Calculated properties

ScBr2I (#12), -1.2% isotropic strain within the (001) plane
functional: HSE06+D3
conduction-band effective mass: 1.15 m₀

ordered In0.5Ga0.5As (#227)
functional: r²SCAN
mass density: 6.632 g/cm3
average nearest-neighbour interatomic distance: 2.718 Å
lattice parameter a: 11.02 Å

B2 NiMn (Pm-3m), +2% uniaxial strain along [001]
functional: PBEsol
volume: 11.8 Å^3/atom
experiment: unstrained NiMn (Pm-3m): volume 13.23 Å³/atom (diffraction)

TiNi3SiGe (#187)
functional: MACE-MPA-0 (machine-learned potential)
volume: 12.6 Å^3/atom

zinc-blende ZnS (F-43m)
functional: PET-OMAD-S (machine-learned potential)
volume: 19.2 Å^3/atom
experiment: volume 19.84 Å³/atom (diffraction)

C8H8O2Se2 (#2), using the C8H8O2S2 cell parameters
functional: HSE06+D3
remark: doubtful
hole eff. mass (directional harmonic avg.): 2.453 m₀

Sr2IrPt (R3m)
functional: PET-OMat-S (machine-learned potential)
remark: without LO-TO splitting
highest-frequency Γ mode without LO–TO splitting: 163 cm^-1

C10H8BrN3O2 (#11), -1% isotropic strain within the (001) plane
functional: vdW-DF-cx
theoretical band gap Eg: 2.34 eV

CSe2 (#136), at 2 GPa, initial structure P41212
functional: HSE06+D3
enthalpy with the P42/mnm phase taken as zero: -1.47 meV per atom

C4H8N2O2Te (#2)
functional: r²SCAN+D3(BJ)
hole eff. mass (directional harmonic avg.): 2.209 m₀

Ag2HfSO6 (Fm-3m), at 7.5 GPa
functional: r²SCANh
theoretical direct band gap: 4.268 eV

TlInCl6 (#5), -3.6% isotropic strain within the (001) plane
functional: PET-OMat-S+D3(BJ) (machine-learned potential)
volume: 26.1 Å^3/atom